Within r²SCAN, MgAl₂TiN₄ (space group Pmn2₁, #31) is found to have a maximum thickness-extensional electromechanical coupling k_t² of 9.9 %, a highest longitudinal piezoelectric charge constant of 11.1 pC/N, a maximum longitudinal piezoelectric stress coefficient of 1.67 C/m2, a highest e31,f of a substrate-clamped film of 1.43 C/m2, a piezoelectric voltage coefficient g33 along the direction of its maximum of 87.2 mV m/N and a maximum piezoelectric energy-harvesting FOM (e31,f)²/(ε_0ε_r) of 17.5 GPa.

Within HSE06+D3, BaMgHgSb₂ (space group P3m1, #156) is found to have a calculated direct band gap of 0.15 eV, a ρ_calc of 6.63 g/cm^3 and an E_hull (compound itself excluded from the hull) of 6 meV atom⁻¹.

Cu₃Au₃Ta₂Te₈ (space group R3m, #160) (temperature: 600, bands: hse06, doping: 19) was studied in Boltzmann transport with scattering in proportion to the density of states (r²SCAN's bands fitted to HSE06's, with spin-orbit coupling), where its n-type Seebeck coefficient S (10¹⁹ cm⁻³, 600 K, DOS-proportional scattering) equals -461 μV K⁻¹ and its Seebeck coefficient at 600 K and a hole concentration of 10¹⁹ cm⁻³ (scattering rate proportional to the DOS) equals 273 μV K⁻¹.

Bi₂In₄S₉ (space group P2₁/m, #11) was studied in r²SCAN+rVV10, where its E_form equals -0.67 eV per atom.

Si₃O₆I (space group C2/m, #12) was studied in r²SCAN, where its bulk modulus B0 equals 65 GPa.

Within r²SCAN, a (100)-oriented Ti₄Ta₅O surface (space group Immm, #71) is found to have a surface energy σ of 2.20 J/m2.

Within r²SCAN+rVV10, LiGe₃As₃ (space group C2/m, #12) is found to have a ρ_calc of 4.24 g/cm^3, an E_hull (compound itself excluded from the hull) of 32 meV atom⁻¹ and a cohesive energy per atom of 3.45 eV per atom.

shcherbinaite (V₂O₅) was studied in r²SCAN+U (remark: without LO-TO splitting), where its maximum zone-center phonon frequency (no LO-TO splitting) equals 1054 cm⁻¹. Measurements on it find a highest zone-centre phonon of 992 cm⁻¹ (Raman spectroscopy).